Calculated properties

MACE-MPA-0 (machine-learned potential) run on trigonal HfZr3V2N6 (space group No. 164) finished: bulk elastic modulus = 226 GPa
HSE06@PBE run on BaSrHf2O6 (space group P4/mmm), -3% biaxial strain in the (110) plane finished: calculated band gap = 5.23 eV
r2SCAN run on AgAl3 (space group P4/mmm), -3% biaxial strain in the (001) plane finished: average volume per atom = 15.5 Å^3/atom
PBE run on SnSiO4 (space group Cmmm) finished: calculated band gap = 2.19 eV
PBEsol run on orthorhombic CaCl2 (space group Pnnm) finished: static dielectric constant κ = 7.1 [expt.: static permittivity 10.5 (deformed rutile)]
WC run on tetragonal Ti6AgAu (space group No. 139) finished: DOS within ~0.4 eV of E_F = 1.581 states/eV per atom, spin polarization near the Fermi level = -0.96 %, highest spin magnetic moment among all atomic sites = 0.098 μB
HSE06@PBE run on orthorhombic BaSnO2 (space group No. 36) finished: calculated band gap = 2.02 eV
PBE run on rhombohedral KSbP2O8 (space group No. 148) finished: cell parameter a = 4.855 Å, unit-cell parameter c = 26.17 Å, ρ = 3.272 g/cc, mean distance to the closest neighbouring atom = 1.703 Å [expt.: a = 4.762, c = 25.409 Å]